zinc silicon nitride (P3m1, trigonal), at 3 GPa; DFT-r2SCAN; computed smallest valence-to-conduction band gap at the same k-point 1.255 eV
KCuH2 (C2/m), +3% uniaxial strain along [001], other dimensions held; RS-DDH; computed smallest valence-to-conduction band gap at the same k-point 3.230 eV
LuFClI (R3m, rhombohedral), lattice parameters set to LaFClI values; HISS; computed smallest valence-to-conduction band gap at the same k-point 4.728 eV
lithium antimonide (Fm-3m, cubic), +1% biaxial strain parallel to (001); evGW0@PBEsol; computed smallest valence-to-conduction band gap at the same k-point 3.143 eV; vs observed: Li3Sb (Fm-3m): smallest direct gap = 3.1 eV (film, optical)
PbSi7C8 (P-4m2); DFT-HSE06; computed smallest valence-to-conduction band gap at the same k-point 1.598 eV
Mg₂ZnI₆ (C2/m, monoclinic); HSE06+D3; computed smallest valence-to-conduction band gap at the same k-point 3.572 eV
Cd₃ZnSe₄ (I-42m, tetragonal); DFT-r2SCAN; computed smallest valence-to-conduction band gap at the same k-point 1.177 eV
Fr2NaGaF6 (Fm-3m), on the lattice of Fr2NaInF6; r2SCAN+D4+SOC; computed smallest valence-to-conduction band gap at the same k-point 6.113 eV
Cd₃HgZn₂Se₆ (P3m1, trigonal), lattice parameters set to Cd₃HgZn₂S₆ values; LC-ωPBE; computed smallest valence-to-conduction band gap at the same k-point 6.177 eV
strontium orthostannate (Cmce, orthorhombic), -2% biaxial strain parallel to (100); PBEsol+D3(BJ); computed smallest valence-to-conduction band gap at the same k-point 3.341 eV; vs observed: unstrained Sr2SnO4 (Cmce): optical gap = 4.6 eV (roughly, at an unstated temperature, by optical absorption)
CsHHfF₆ (P1, triclinic); HSE12; computed smallest valence-to-conduction band gap at the same k-point 9.651 eV; G_Hill 3.60 GPa; Young's modulus (Voigt–Reuss–Hill average) 8.61 GPa; Poisson's ratio (Voigt–Reuss–Hill average) 0.197; longitudinal wave speed c_L in a polycrystal 1.563 km s⁻¹; v_t (polycrystal) 0.960 km s⁻¹
CsY₂TlSe₄ (P-6m2, hexagonal), -0.5% [0001] uniaxial strain; MS-B86bl; computed smallest valence-to-conduction band gap at the same k-point 2.793 eV
CdZn₃O₄ (R3m, rhombohedral), -0.8% biaxial strain parallel to (11-20); DFT-PBEsol (remark: doubtful: the gap is so narrow that the bands may be crossed or inverted); computed smallest valence-to-conduction band gap at the same k-point 0.084 eV; vs observed: CdZn3O4 (alloy, P63mc): band gap = 2.46 eV (film, near-band-edge luminescence)
SrCaMgPSb (Cmc21); DFT-HSE06; computed smallest valence-to-conduction band gap at the same k-point 1.679 eV
Mg₃ZnTe₄ (P-43m, cubic); r2SCANh; computed smallest valence-to-conduction band gap at the same k-point 2.929 eV
lithium iodide (P6₃mc, hexagonal); PBEsol+D3(BJ); computed smallest valence-to-conduction band gap at the same k-point 4.451 eV; vs observed: LiI (P63mc): optical gap = 6.12 eV (film, exciton spectrum)